DFT results

monoclinic Al$_4$PtCo$_2$Ru (C2/m, #12); r2SCAN meta-GGA; unit-cell edge length a: 5.795 Å; b-axis lattice constant: 11.53 Å; unit-cell parameter c: 2.996 Å
tetragonal Ir$_{12}$Fe$_3$Mo (P4/mmm, #123), Ni dopant on an Ir site (site 4 of 5), x_Ni = 8.33%; DFT (PBEsol) (remark: not the ground state); unit-cell edge length a: 3.774 Å; unit-cell parameter c: 15.15 Å; average distance from the dopant site to its 12 nearest neighbors: 2.664 Å; atomic volume change ΔΩ/Ω$_0$: -1.452 %
trigonal Zr$_3$S$_2$Te$_4$ (P3m1, #156), Bi dopant on a Zr site (site 2 of 3), substitution level 1/12; r²SCAN+D3(BJ); unit-cell edge length a: 3.905 Å; unit-cell parameter c: 19.52 Å; average distance from the dopant site to its 6 nearest neighbors: 3.030 Å; atomic volume change ΔΩ/Ω$_0$: 1.901 %
YCuAs2 (C2/m); r2SCAN meta-GGA; unit-cell edge length a: 5.483 Å; b-axis lattice constant: 5.484 Å; unit-cell parameter c: 10.34 Å
wolframite-type magnesium molybdate; HSE06 hybrid DFT; unit-cell edge length a: 4.688 Å; b-axis lattice constant: 5.694 Å; unit-cell parameter c: 4.875 Å; calculated density: 4.703 g/cm3; mean nearest-neighbour distance: 1.845 Å; Mg–neighbour distance averaged over the 6 closest atoms: 2.104 Å
rhombohedral Al$_4$Ni$_2$IrRu (R$\bar{3}$m, #166); r2SCAN meta-GGA; unit-cell edge length a: 4.150 Å; unit-cell parameter c: 20.34 Å
La2YAlO6 (R-3), Lu substituting for Y, 1 in 4; r2SCAN meta-GGA; unit-cell edge length a: 5.740 Å; unit-cell parameter c: 13.63 Å; average distance from the dopant site to its 6 nearest neighbors: 2.188 Å; atomic volume change ΔΩ/Ω$_0$: -0.539 %
AgCu7 (Cmmm); r2SCAN meta-GGA; unit-cell edge length a: 5.210 Å; b-axis lattice constant: 10.35 Å; unit-cell parameter c: 3.620 Å
monoclinic Mg$_2$BaSb$_2$ (C2/c, #15), As dopant on a Sb site, substitution level 1/16; DFT (PBEsol); unit-cell edge length a: 11.37 Å; b-axis lattice constant: 8.353 Å; unit-cell parameter c: 8.054 Å; average distance from the dopant site to its 4 nearest neighbors: 2.658 Å; atomic volume change ΔΩ/Ω$_0$: -0.913 %
monoclinic In$_6$P$_2$As$_3$Sb (P2/m, #10); r2SCAN meta-GGA; unit-cell edge length a: 6.931 Å; b-axis lattice constant: 4.002 Å; unit-cell parameter c: 9.995 Å
Ga7As4Sb3 (P1); r2SCAN meta-GGA; unit-cell edge length a: 4.154 Å; b-axis lattice constant: 5.853 Å; unit-cell parameter c: 14.96 Å
tetragonal SnSe (tin(II) selenide) (I4/mmm, #139), Br dopant on a Se site, substitution level 1/18; r2SCAN meta-GGA; unit-cell edge length a: 4.259 Å; unit-cell parameter c: 13.00 Å; average distance from the dopant site to its 5 nearest neighbors: 3.141 Å; atomic volume change ΔΩ/Ω$_0$: -0.863 %
VCr, (010) film, about 10 Å thick ({110} on the underlying cubic axes); DFT (PBEsol); unit-cell edge length a: 2.877 Å; b-axis lattice constant: 4.000 Å; mean nearest-neighbour distance: 2.447 Å; z$_{max}$ − z$_{min}$ of the atomic positions: 8.336 Å
KGaSb4 (Pnma); r2SCAN meta-GGA; unit-cell edge length a: 10.52 Å; b-axis lattice constant: 4.252 Å; unit-cell parameter c: 17.96 Å [measured: a = 10.347, b = 4.201, c = 17.807 Å (synchrotron powder XRD, on the paper's own axes)]
γ-indium(II) selenide (R3m, #160); r²SCAN+rVV10; unit-cell edge length a: 4.019 Å; unit-cell parameter c: 25.25 Å [measured: a = 4 Å (rhombohedral, X-ray diffraction)]
tetragonal In$_2$ZnPt$_9$ (P4/mmm, #123), Ag dopant on an In site, substitution level 1/4; r2SCAN meta-GGA; unit-cell edge length a: 3.972 Å; unit-cell parameter c: 11.89 Å; average distance from the dopant site to its 12 nearest neighbors: 2.829 Å; atomic volume change ΔΩ/Ω$_0$: -0.496 %
trigonal Pd$_6$Y$_2$Sb$_3$ (P31m, #157), Ge dopant on a Sb site, substitution level 1/9; r2SCAN meta-GGA; unit-cell edge length a: 7.625 Å; unit-cell parameter c: 4.436 Å; average distance from the dopant site to its 5 nearest neighbors: 2.461 Å; atomic volume change ΔΩ/Ω$_0$: -1.300 %
wurtzite gallium monophosphide, Re dopant on a Ga site, x_Re = 25%; r2SCAN meta-GGA; unit-cell edge length a: 3.807 Å; unit-cell parameter c: 6.345 Å; average distance from the dopant site to its 4 nearest neighbors: 2.311 Å; atomic volume change ΔΩ/Ω$_0$: -1.584 %
PdSe (P42/m), Ge substituting for Se, 1 in 16; r2SCAN meta-GGA; unit-cell edge length a: 6.741 Å; unit-cell parameter c: 7.039 Å; average distance from the dopant site to its 4 nearest neighbors: 2.454 Å; atomic volume change ΔΩ/Ω$_0$: -0.342 %
orthorhombic PdAg$_2$O$_2$ (Immm, #71); r2SCAN meta-GGA; unit-cell edge length a: 3.014 Å; b-axis lattice constant: 4.557 Å; unit-cell parameter c: 9.934 Å; calculated density: 8.621 g/cm3; mean nearest-neighbour distance: 2.140 Å; minimum interatomic distance: 2.047 Å [measured: a = 3.008, b = 4.555, c = 9.898 Å (diffraction, on the paper's own axes)]
tetragonal ZrCuP$_2$ (P4/nmm, #129), Au dopant on a Cu site, substitution level 1/8; r2SCAN meta-GGA; unit-cell edge length a: 3.608 Å; unit-cell parameter c: 9.414 Å; average distance from the dopant site to its 8 nearest neighbors: 2.578 Å; atomic volume change ΔΩ/Ω$_0$: 1.653 %
hexagonal SnTi$_4$PN$_2$ (P$\bar{6}$m2, #187), Nb dopant on a Ti site (site 2 of 2), substitution level 1/16; r2SCAN meta-GGA; unit-cell edge length a: 3.148 Å; unit-cell parameter c: 12.43 Å; average distance from the dopant site to its 3 nearest neighbors: 2.190 Å; atomic volume change ΔΩ/Ω$_0$: 0.603 %
rock-salt gallium monoarsenide; r2SCAN meta-GGA; unit-cell edge length a: 5.326 Å; calculated density: 6.361 g/cm3; mean nearest-neighbour distance: 2.663 Å; Ga–neighbour distance averaged over the 6 closest atoms: 2.663 Å [measured: GaAs (F-43m): density 5.32 g/cm³ (semi-insulating)]
γ-magnesium orthogermanate, H dopant on an O site, substitution level 1/32; HSE06 hybrid DFT; unit-cell edge length a: 8.272 Å; mean separation between the doped site and its nearest neighbour (NN): 1.912 Å; atomic volume change ΔΩ/Ω$_0$: 0.893 %